crystal  space group  method  result  experiment
PbCoIO6  #149  r2SCAN+rVV10  cell volume per atom 13.2 Å3/atom  -
KB3H8  Cmcm  GW (G0W0@r2SCAN)  calculated band-gap energy 9.03 eV  -
CsLa2CuSe6  #12  HSE06  calculated minimum vertical gap between the valence and conduction bands 1.56 eV  -
Li3CuF6  #148  r2SCAN  net spin moment 0.00 μB per atom  -
CsAgCdH4  #216  r2SCAN  ρ_calc 3.90 g cm⁻³; E_compound − E_competing phases 98 meV/atom; E_coh per atom 2.04 eV atom⁻¹  -
RbCuHf2Te5  #63  r2SCAN  net spin moment 0.00 μB per atom  -
MnCo  #141  PBE  maximum local magnetic moment 2.25 μB; μ_0M_s 0.00 T; magnitude of the spin polarization at the Fermi level 0.0 %; energy change from FM to the most stable non-FM ordering -196 meV per magnetic atom  -
KYF4  P4/mmm  r2SCAN+rVV10  cell volume per atom 14.9 Å3/atom  KYF4 (P32): volume = 15.83 Å³/atom (293 K, diffraction)
Rh2MoO6  #3  r2SCAN  formation energy per atom -1.41 eV atom⁻¹  -
Cs2HgPt2Se4  Fmmm  r2SCAN  formation energy per atom -0.72 eV atom⁻¹  -
Ba2Au(PO4)2  C2/m  r2SCAN  cell volume per atom 16.7 Å3/atom  -
CsUS3  #194  r2SCAN+rVV10  ρ_calc 4.87 g cm⁻³; E_coh per atom 4.81 eV atom⁻¹  -